Calculated properties

Crystal	Symmetry	System	Method	Remark	Atomic volume [Å³ per atom]	experimental value
Al7 Bi2 P3 Sb2	R3m, rhombohedral	-	r²SCAN	-	26.1	-
Sn7Si	R3m	-	PET-OMat-S (machine-learned potential)	-	34.6	-
In2Ga2Al3As7	R3m	-	r2SCANh	-	24.2	-
SnSi4C	Imm2	at 8 GPa	OFR2	-	17.1	-
MgZn2SbS4	I-42m	-	PET-OMat-S (machine-learned potential)	-	23.7	-
I4 K2 Na1 Rb1	P2/m, monoclinic	-	HSE12s	-	44.0	-
B2 Ca1 O6 Si1	R-3, rhombohedral	-	MACE-MPA-0 (machine-learned potential)	-	9.7	-
P2 Te5	Fdd2, orthorhombic	-	LDA	-	35.1	-
In2 Mg1 P2	P6_3/mmc, hexagonal	-	PET-OMat-S (machine-learned potential)	-	23.4	-
10H-SiC	P3m1, trigonal	+1% biaxial strain in the (10-10) plane	PET-OMat-S (machine-learned potential)	-	10.7	unstrained SiC (P3m1): volume 10.34 Å³/atom (diffraction)
B1 N4 Sb1 Si1	R3, rhombohedral	-	MS0	-	14.6	-
Ba1 Ge2	P-3m1, trigonal	-	MACE-MPA-0 (machine-learned potential)	-	28.7	Ba1 Ge2 (I41/amd): volume 27.93 Å³/atom (diffraction)
NdIr2	Fd-3m	-	PBEsol	doubtful	17.8	volume 18.33 Å³/atom (diffraction)
Au3 Sb2 Sn1	Fmmm, orthorhombic	-	MACE-MPA-0 (machine-learned potential)	-	24.0	-
1T-VSe2	P-3m1, trigonal	-	LDA	doubtful	18.1	-
LiRhS2	P-3m1	-	LDA	-	14.9	-
BaAu2Ni	R-3m	-	LDA	-	22.6	-
Ba1 Br1 Se1	Immm, orthorhombic	-3% uniaxial strain along [010]	SevenNet-0 (machine-learned potential)	-	37.1	-
Cu2 In1 O2 Sc1 Te2	P4mm, tetragonal	at 5 GPa	r²SCAN	-	16.6	-
F6 Sr1 Ti1	R-3m, rhombohedral	-1.5% biaxial strain in the (0001) plane	SOGGA	-	12.6	-
Y2Fe4Si3Ge	Amm2	-2.4% biaxial strain in the (001) plane	HSE06	-	14.4	-
CaHfN2	R-3m	-	PET-MAD-S 1.6 (machine-learned potential)	-	12.9	-
In1 Rb2 Sr1	P4/mmm, tetragonal	-	r2SCAN+SOC	-	57.0	-
Ga2AlN3	I-4m2	-1.6% uniaxial strain along [110]	WC	-	11.1	-